Simulation summary

formula; symmetry; functional; result; lab value
PaNTe; Pmmn; HSE06 hybrid DFT; calculated least direct gap 0.57 eV; -
KMgAlSb2; I-4m2; HSEsol; "calculated least direct gap 1.15 eV; density 3.73 g/cm³; energy above competing phases 38 meV/atom"; -
tetragonal MgTe; P4_2/mnm; r²SCAN+rVV10; calculated least direct gap 3.06 eV; MgTe (F-43m): band gap 3.6 eV
orthorhombic Sr2Si; Pnma; HSE06 hybrid DFT; calculated least direct gap 0.79 eV; -
rhombohedral Fe3KF7; R-3; r²SCAN+U+rVV10; calculated least direct gap 3.04 eV; -
rhombohedral MgSn2B2O6; R-3; HSE06 hybrid DFT; calculated least direct gap 3.97 eV; -
tetragonal Be2ZnN2; I4/mmm; HSE06 hybrid DFT; "calculated least direct gap 4.04 eV; density 3.67 g/cm³; energy above competing phases 58 meV/atom"; -
trigonal Nb2SrBa3O9; P-3m1; HSE06 hybrid DFT; calculated least direct gap 4.51 eV; -
orthorhombic TiZrRa2O6; Amm2; r²SCANh; "calculated least direct gap 4.50 eV; density 7.84 g/cm³"; -
Y3RhTe4; Cc; HSE06 hybrid DFT; calculated least direct gap 1.05 eV; -
orthorhombic AgTlSe; Pnma; DFT (PBE); calculated least direct gap 0.61 eV; -
orthorhombic SnPbS2; Pmc2_1; HSEsol; "calculated least direct gap 1.38 eV; density 6.60 g/cm³; energy above competing phases 1 meV/atom"; SnPbS2 (teallite, Pnma): density 6.36 g/cm³
Ba3Hf2SnO9; P-3m1; r²SCANh; "calculated least direct gap 6.02 eV; calculated band gap with spin-orbit coupling 5.73 eV; density 7.98 g/cm³; energy above competing phases -1 meV/atom"; -
tetragonal Bi2EuO4Br; P4/mmm; r2SCAN meta-GGA; calculated least direct gap 0.76 eV; -
tetragonal SnAlCuSe4; I-4; HSEsol; "calculated least direct gap 1.75 eV; density 5.10 g/cm³; energy above competing phases 11 meV/atom"; -
orthorhombic K2SiN2; Ibam; HSE06 hybrid DFT; calculated least direct gap 3.74 eV; -
rhombohedral TiCaN2; R-3m; HSE06 hybrid DFT; calculated least direct gap 2.06 eV; -
monoclinic CrFeBr4; P2/c; r²SCAN+U+rVV10; calculated least direct gap 1.20 eV; -
cubic AlLiK2F6; Fm-3m; HSE06 hybrid DFT; calculated least direct gap 10.37 eV; -
monoclinic AlSc2Te2Br5; C2/m; HSE06 hybrid DFT; calculated least direct gap 1.51 eV; -
orthorhombic Ca2PN3; Cmce; HSE06 hybrid DFT; calculated least direct gap 3.94 eV; -
Ba2CaTeO6; Fm-3m; HSEsol; "calculated least direct gap 5.55 eV; density 6.21 g/cm³; energy above competing phases -97 meV/atom"; density 6.04 g/cm³ (perovskite-type, X-ray density)
monoclinic AuLiI4; P2_1/c; HSE06 hybrid DFT; calculated least direct gap 1.25 eV; -
monoclinic TiHfBa2Se6; Cm; HSE06 hybrid DFT; calculated least direct gap 0.49 eV; -
monoclinic Ti5Rb2O8N2; Cm; HSE06 hybrid DFT; calculated least direct gap 3.44 eV; -
BiNiReO6; P-1; r²SCAN+U; calculated least direct gap 2.43 eV; -
rhombohedral AuYO2; R-3m; HSE06 hybrid DFT; calculated least direct gap 3.61 eV; -
trigonal SnSeS; P3m1; HSE06 hybrid DFT; "calculated least direct gap 2.22 eV; density 4.58 g/cm³; energy above competing phases 14 meV/atom"; -
orthorhombic IrPS; Pca2_1; r2SCAN meta-GGA; calculated least direct gap 2.69 eV; -
Ra2MgMoO6; Fm-3m; r2SCAN meta-GGA; calculated least direct gap 2.55 eV; -
tetragonal P2SeS2; P4_32_12; HSE06 hybrid DFT; calculated least direct gap 2.82 eV; -
triclinic Be5Zn2Se2I10; P1; HSE06 hybrid DFT; calculated least direct gap 3.98 eV; -